[PBEsol] orthorhombic P2 S1 Si2 in No. 36, (010)-oriented surface, 12.5 Å thick film: computed min. direct gap = 1.274 eV
[HSE06] P-Cu₂WS₄: computed min. direct gap = 2.584 eV
[HSE06@PBE] chalcopyrite CaGeN₂, (110)-oriented surface, 7.7 Å thick film: computed min. direct gap = 3.161 eV
[r2SCAN+D3(BJ)] 4H-SnSe₂, 2D form, 1 monolayer: computed min. direct gap = 1.405 eV; vs measured: bulk SnSe2 (CdI2 type, P-3m1): smallest direct gap = 1.62 eV (single crystal, 300 K, forbidden direct transitions, optical absorption edge)
[HSE06] thortveitite-type Mg₂As₂O₇: computed min. direct gap = 4.858 eV
[TPSS] monoclinic Pd1 Pt1 S2 Se2 in No. 14, (001)-oriented surface, 11.3 Å thick film (remark: doubtful: the gap is so narrow that the bands may be crossed or inverted): computed min. direct gap = 0.481 eV
[HSE06@PBE] SiGe3 in R3m, (11-20) surface, 6.0 Å film, hydrogen-capped: computed min. direct gap = 2.102 eV
[HSEsol] rhombohedral S3 Sb2 in No. 166, 2D form, 2 monolayers: computed min. direct gap = 0.935 eV; vs measured: bulk S3 Sb2 (Pnma): smallest direct gap = 1.72 eV (single crystal, direct, optical absorption)
[HSEsol] ZrTiO4 in I-4m2, (100) surface, 7.8 Å film: computed min. direct gap = 4.862 eV; vs measured: bulk ZrTiO4 (alloy, Pbcn): band gap = 3.65 eV (diffuse reflectance at room temperature)
[PBE] orthorhombic O8 Pb1 Sn3 in No. 65, (010)-oriented surface, 6.9 Å thick film: computed min. direct gap = 0.639 eV
[HSE06] rhombohedral Bi2 Ge1 Te4 in No. 160, 2D form, 1 monolayer (remark: doubtful: the step to a band edge, which was taken from another method's bands, may not hold here): computed min. direct gap = 0.884 eV; vs measured: bulk Bi2 Ge1 Te4 (trigonal, R-3m): band gap = 0.19 eV
[HSE06] trigonal Al1 As3 Ga1 In1 in No. 156, (11-20)-oriented surface, 6.3 Å thick film: computed min. direct gap = 1.278 eV
[PBE0@PBE] rock-salt AlN, (001)-oriented surface, 10.1 Å thick film: computed min. direct gap = 5.137 eV; vs measured: AlN (F-43m): smallest direct gap = 5.93 eV (film, spectroscopic ellipsometry)
[r2SCAN] rhombohedral Hg1 S1 Se1 Zn1 in No. 160, (11-20)-oriented surface, 4.1 Å thick film: computed min. direct gap = 2.057 eV
[rev-vdW-DF2] 2H-WTe2 in P63/mmc: computed min. direct gap = 0.995 eV
[WC] tetradymite-type Sb₂SeTe₂, 2D form, 2 monolayers: computed min. direct gap = 0.408 eV; vs measured: bulk Sb2SeTe2 (R-3m): band gap = 0.34 eV (296 K, optical transmission)
[LDA] SiO2 in C2221, (110) surface, 12.9 Å film: computed min. direct gap = 2.174 eV; vs measured: bulk SiO2 (P42/mnm): optical gap = 8.75 eV (single crystal, 290 K, optical absorption threshold)
[HSE06@PBE] thortveitite-type In₂Si₂O₇, (110)-oriented surface, 15.6 Å thick film: computed min. direct gap = 4.391 eV
[LDA] YZnAsO in P4/nmm, (100) surface, 7.9 Å film: computed min. direct gap = 0.877 eV; vs measured: bulk YZnAsO (P4/nmm): band gap = 1.9 eV (optical)
[PBE0@PBE] orthorhombic Al2 In1 N3 in No. 36, (110)-oriented surface, 4.9 Å thick film: computed min. direct gap = 2.802 eV
[PBEsol] monoclinic Al2 As5 Ga1 In2 in No. 8, (010)-oriented surface, 6.2 Å thick film: computed min. direct gap = 0.617 eV
[HSE03] chalcopyrite CuGaTe₂ in No. 122, (110)-oriented surface, 6.4 Å thick film: computed min. direct gap = 1.204 eV; vs measured: bulk CuGaTe2 (I-42d): band gap = 1.2 eV
[PBE+D3(BJ)] Sn2GeSe6 in C2/m, sheet, 1 layer: computed min. direct gap = 0.361 eV
[HSE06@PBE] rhombohedral As1 Cl1 Lu1 Tl1 in No. 160: computed min. direct gap = 3.087 eV